Calculated properties

Compound & Symmetry & Case & Method & Remark & Result & observed \\
\hline
Cs3VO4 & Imm2, no. 44 & using the Tl3VO4 cell parameters & HSE06 & - & theoretical band gap 5.54 eV & - \\
Fe2Pd4CuPt & Cmmm, no. 65 & - & PBEsol & - & volume 13.7 Å³ per atom & - \\
brookite TiO2 & Pbca & - & PET-OMat-S+D3(BJ) (machine-learned potential) & - & volume 10.8 Å³ per atom & volume 10.72 Å³/atom (diffraction) \\
ScRhH6 & R-3m, no. 166 & - & PBEsol & - & density of states within about 0.2 eV of the Fermi level 0.049 states/eV per atom; shear modulus (Hill average) 43.86 GPa; Young's modulus (Hill average) 113.9 GPa; elastic constant C11 171.3 GPa; elastic constant C12 57.08 GPa; elastic constant C13 60.41 GPa & - \\
Sc2TiRu3Si3 & Amm2, no. 38 & - & LAK & - & density of states within about 0.2 eV of the Fermi level 0.318 states/eV per atom & - \\
Cs2Mg2Si2O7 & P-31m, no. 162 & - & PBEsol & without LO-TO splitting & highest zone-center phonon 845 cm⁻¹ & - \\
SrAg2S2 & I4/mmm, no. 139 & - & SevenNet-0 (machine-learned potential) & without LO-TO splitting & highest zone-center phonon 257 cm⁻¹ & - \\
Rh & P63/mmc & +1% biaxial strain in the (0001) plane & MEAM (force field) & - & volume 13.9 Å³ per atom & unstrained Rh (Fm-3m): volume 13.75 Å³/atom (diffraction) \\